## MgLuCu2 (Fm-3m)
r²SCAN results
density of states within about 0.2 eV of the Fermi energy: 0.609 states/eV per atom
avg. Fermi velocity v_F: 5.887 10⁵ m/s
shear modulus (VRH average): 32.10 GPa
Young's modulus (Voigt–Reuss–Hill average): 85.11 GPa
C11: 116.5 GPa
C12: 63.91 GPa

## tetragonal AuCu2GeTe4 (I-42m)
MVS results
density of states within about 0.2 eV of the Fermi energy: 0.472 states/eV per atom

## hexagonal TaGe (P63/mmc)
MVS results
density of states within about 0.2 eV of the Fermi energy: 0.437 states/eV per atom
avg. Fermi velocity v_F: 6.323 10⁵ m/s

## trigonal VZrS2Se2 (P-3m1)
LDA results
density of states within about 0.2 eV of the Fermi energy: 0.408 states/eV per atom
spin polarization near the Fermi level: 21.30 %
maximum site-projected spin moment: 0.814 μ_B

## tetragonal MoRh4Cu (I422)
BEEF-vdW results
density of states within about 0.2 eV of the Fermi energy: 1.223 states/eV per atom

## monoclinic Au4Ag2Cd3 (C2/m)
vdW-DF-cx results
remark: doubtful
density of states within about 0.2 eV of the Fermi energy: 0.269 states/eV per atom

## PbZn4Se2Te3 (C2/m), at 1.5 GPa
r²SCAN results
density of states within about 0.2 eV of the Fermi energy: 0.121 states/eV per atom

## Ti8Cr (I4/mmm)
r²SCAN results
density of states within about 0.2 eV of the Fermi energy: 1.749 states/eV per atom

## hexagonal germanium selenide (P63/mmc), at 0.5 GPa
WC results
density of states within about 0.2 eV of the Fermi energy: 0.156 states/eV per atom
avg. Fermi velocity v_F: 6.312 10⁵ m/s

## tetragonal Al5N2P2As (I-4m2), with the lattice vectors of Al5N2P2Sb
HSE06 results
density of states within about 0.2 eV of the Fermi energy: 0.039 states/eV per atom

## orthorhombic cobalt monoboride (Pnma)
TPSS results
density of states within about 0.2 eV of the Fermi energy: 0.211 states/eV per atom

## trigonal Ge2S3Te (P3m1), with the lattice vectors of Sn2S3Te
r2SCAN+rVV10 results
density of states within about 0.2 eV of the Fermi energy: 0.291 states/eV per atom

## tetragonal Ta3Cr2 (I4/mmm), biaxial ε_∥ = +2.4%, (001) plane
r²SCAN results
density of states within about 0.2 eV of the Fermi energy: 1.108 states/eV per atom
strain energy E_s: 18.96 meV per atom
⟨σ_∥⟩ (tension positive): 8.101 GPa

## rhombohedral Pt4GeSe5 (R-3m)
r²SCAN results
remark: doubtful
density of states within about 0.2 eV of the Fermi energy: 0.432 states/eV per atom

## hexagonal palladium silicide (P63/mmc)
r²SCAN results
density of states within about 0.2 eV of the Fermi energy: 0.412 states/eV per atom

## tetragonal ThCr2Ge2 (I4/mmm), at 7.5 GPa
r2SCAN+rVV10 results
density of states within about 0.2 eV of the Fermi energy: 0.395 states/eV per atom
maximum site-projected spin moment: 3.150 μ_B

## SrLa2Ni3Ag3 (P-62m)
PBEsol results
density of states within about 0.2 eV of the Fermi energy: 0.497 states/eV per atom

## orthorhombic Fe5Al3 (Cmmm), [001] axis strained uniaxially by -0.75%
HSE06 results
remark: doubtful: the cells may be in different spin or electronic states, so their differences needn't come from the stated change
density of states within about 0.2 eV of the Fermi energy: 0.302 states/eV per atom
spin polarization near the Fermi level: -9.90 %
maximum site-projected spin moment: 2.930 μ_B

## tetragonal WPd2Ag (P4/mmm), at 16 GPa
r²SCAN results
density of states within about 0.2 eV of the Fermi energy: 0.855 states/eV per atom
avg. Fermi velocity v_F: 4.139 10⁵ m/s

## orthorhombic Rb2PdPtO4 (Amm2), biaxial ε_∥ = +2.4%, (100) plane
r2SCAN+rVV10 results
density of states within about 0.2 eV of the Fermi energy: 0.760 states/eV per atom

## HfTi2C2 (P3m1), at 10 GPa
PBEsol results
density of states within about 0.2 eV of the Fermi energy: 0.327 states/eV per atom

## hexagonal tungsten carbide (P-6m2)
PBEsol results
density of states within about 0.2 eV of the Fermi energy: 0.147 states/eV per atom
shear modulus (VRH average): 296.5 GPa
Young's modulus (Voigt–Reuss–Hill average): 716.4 GPa
C11: 736.9 GPa
C12: 243.5 GPa
C13: 188.4 GPa
lab value: shear modulus 270 GPa (ceramic, typical value), Young's modulus 700 GPa (approximate), C11 720 GPa (single crystal, ultrasonic pulse-echo), C12 254 GPa (single crystal, ultrasonic pulse-echo), C13 267 GPa (single crystal)

## rocksalt plutonium monoantimonide, +2.25% biaxial strain in (001), no Poisson relaxation
PBEsol results
density of states within about 0.2 eV of the Fermi energy: 4.362 states/eV per atom
avg. Fermi velocity v_F: 0.651 10⁵ m/s
spin polarization near the Fermi level: 97.63 %
maximum site-projected spin moment: 5.032 μ_B
strain energy E_s: 15.95 meV per atom
⟨σ_∥⟩ (tension positive): 3.658 GPa
lab value: unstrained PuSb (Fm-3m): ordered moment 0.63 μB (for Pu)

## tetragonal TaMn4Al3 (P4/mmm)
rSCAN results
density of states within about 0.2 eV of the Fermi energy: 0.699 states/eV per atom
spin polarization near the Fermi level: -19.66 %
maximum site-projected spin moment: 3.231 μ_B